First-principles data

As₂GaIn₃NSb (Cm, monoclinic) | HSE06 | calculated band gap Eg: 0.00 eV
BrI₅NaRb₂Rh (Cm, monoclinic) | DD-r2SCANH | calculated band gap Eg: 3.20 eV
CsRbH4N2 (Pm) | r2SCAN | calculated band gap Eg: 2.49 eV
HfIr (P4/mmm, tetragonal) | AM05 | calculated band gap Eg: 0.00 eV
Ag₂CdGeSe₄ (I4̄, tetragonal) | HSE06 | calculated band gap Eg: 1.14 eV
rock salt NSc, +3% [111] uniaxial strain | HSE06 | calculated band gap Eg: 0.86 eV; vs experimental value: unstrained NSc (Fm-3m): band gap = 0.9 eV
tetragonal PdO (P42/mmc) | OFR2 | calculated band gap Eg: 0.00 eV; vs experimental value: band gap = 1.0 eV
AlB4N5 (R3m), -0.5% biaxial strain in the (0001) plane | LMBJ | calculated band gap Eg: 4.26 eV
Li₂STe₃Tl₂ (C2, monoclinic), (001)-plane biaxial strain: -0.5% | DD-r2SCANH+SOC | calculated band gap Eg: 1.38 eV
ZrNbCB (P4/mmm) | HSE06 | calculated band gap Eg: 0.00 eV
Pb₂SrTe₃ (Immm, orthorhombic) | DD-PBE0 | calculated band gap Eg: 1.60 eV
Ag₆Au₂SeTe₃ (R3, rhombohedral) | HSE06 | calculated band gap Eg: 0.94 eV
TiZr (P6̄m2, hexagonal), superlattice with 1/1 periodicity | optPBE-vdW | calculated band gap Eg: 0.00 eV
MnMo₂Ti₃ (R3̄m, rhombohedral), fixed Ta₂Ti₃Mn cell | HSE06 | calculated band gap Eg: 0.00 eV
In3Ga2P3As2 (Imm2) | HSE06 | calculated band gap Eg: 1.17 eV
SnTa₅ (Cmmm, orthorhombic) | r2SCAN | calculated band gap Eg: 0.00 eV
CsF₆LiNi (P312, trigonal), fixed CsLiPdF₆ cell | PBEsol+U (remark: doubtful: differences from other cells or methods may come from unequal k-meshes, smearings or other settings) | calculated band gap Eg: 2.45 eV
Au₄Ba₂GaIn₂Zn (C222, orthorhombic), (001)-plane biaxial strain: +2% | HSE12s | calculated band gap Eg: 0.00 eV
SSc₂Te (P6₃/mmc, hexagonal), (0001)-plane biaxial strain: -2.4% | HSE06 | calculated band gap Eg: 0.00 eV
PdCo2Sn4 (R-3m) | BEEF-vdW | calculated band gap Eg: 0.00 eV
Ir2RhPt (Pmm2) | PBEsol | calculated band gap Eg: 0.00 eV
Pt₄ScY₃ (P4/mmm, tetragonal) | vdW-DF3-opt2 | calculated band gap Eg: 0.00 eV
Cd₅Se₃Te₂ (R3m, rhombohedral), -0.75% [0001] uniaxial strain | N12 | calculated band gap Eg: 0.22 eV; vs experimental value: CdSe0.6Te0.4 (hexagonal, P63mc): band gap = 1.55 eV (film, optical absorption)
GaGeP (P3m1, trigonal), [0001], [112̄0] shear strain component = +1.5% | HSE06 | calculated band gap Eg: 1.40 eV
Ba4PbO5 (I4), +2% biaxial strain in the (001) plane | HISS+SOC | calculated band gap Eg: 3.88 eV
HfNb3O6 (R-3) | LAK | calculated band gap Eg: 1.37 eV
O₄PtRu (Cmmm, orthorhombic), 6 GPa | r2SCAN | calculated band gap Eg: 0.00 eV
Ba₂HfO₆Zr (Fm3̄m, cubic) | RS-DDH | calculated band gap Eg: 5.29 eV
InLiS₂ (I4/mcm, tetragonal) | CAM-B3LYP | calculated band gap Eg: 5.52 eV; vs experimental value: InLiS2 (orthorhombic wurtzite-type (beta-NaFeO2 type), Pna21): band gap = 3.57 eV (single crystal, 300 K, optical absorption edge)
PbS₃Sn (C2/m, monoclinic), fixed BaSnS₃ cell | HSEsol | calculated band gap Eg: 1.17 eV; vs experimental value: unstrained PbS3Sn (orthorhombic, Pnma): band gap = 1.05 eV
Hf₄RhZn (P4/mmm, tetragonal), biaxially strained by +3% in the (001) plane, cell otherwise fixed | WC | calculated band gap Eg: 0.00 eV
CsF₄KRb₂ (Imm2, orthorhombic) | PBEsol | calculated band gap Eg: 4.93 eV